Calculated properties

- yttrium orthoaluminate (YAlO3) in Imma: DFT (PBEsol) theoretical smallest valence-to-conduction band gap at the same k-point 4.341 eV
- Ba2 O9 Sr1 Ti3 in Amm2: r2SCAN meta-GGA lattice parameter along the a axis 3.955 Å, b 16.92 Å, unit-cell edge length c 5.663 Å, crystallographic density Dx 5.694 g/cm^3, mean distance to the closest neighbouring atom 2.075 Å
- C1 N2 Nb2 Zr1 in I4/mmm, fixed Hf2ZrCN2 cell: RPBE theoretical band gap 0.00 eV
- hafnium germanate (HfGeO4) in Cmmm, (001) plane strained biaxially by +2%, remaining dimensions unchanged: HSE06@PBE theoretical smallest valence-to-conduction band gap at the same k-point 3.368 eV
- PtNiSi2 in Pmn21, -3% biaxial strain in the (001) plane: DFT (PBE) average volume per atom 13.5 A^3/atom
- hcp Re in P63/mmc, at 5 GPa: PET-MAD-S 1.6 (machine-learned potential) average volume per atom 14.4 A^3/atom; vs measured: Re (P63/mmc) at ambient pressure: volume = 14.71 Å³/atom (diffraction)
- ζ-niobium pentoxide: PBE+D3(BJ) shortest Nb nearest-neighbor distance 1.807 Å
- fluorite-type PtSn2 in Fm-3m: DFT (PBE) average volume per atom 23.8 A^3/atom; vs measured: volume = 22.25 Å³/atom (diffraction)
- Mo2S3Se, sheet, on the lattice of Sn2S3Se: DFT-LDA (remark: doubtful) DOS near EF (about ±0.2 eV) 0.479 states/eV per atom
- Nb1 O4 V1 in Cmmm: DFT (PBEsol) lattice parameter along the a axis 6.569 Å, b 6.661 Å, unit-cell edge length c 2.954 Å, crystallographic density Dx 5.341 g/cm^3, mean distance to the closest neighbouring atom 1.972 Å, minimum first-shell coordination distance d_min of Nb 1.993 Å
- B5 Ga1 N4 P2 in Amm2: GFN1-xTB (tight binding) (remark: doubtful: it relaxed to a cell whose proportions differ from the given one's by over 8%) average volume per atom 12.0 A^3/atom
- zirconium diselenide (ZrSe2) in P-3m1: PBE+D3(BJ) incompressibility 34 GPa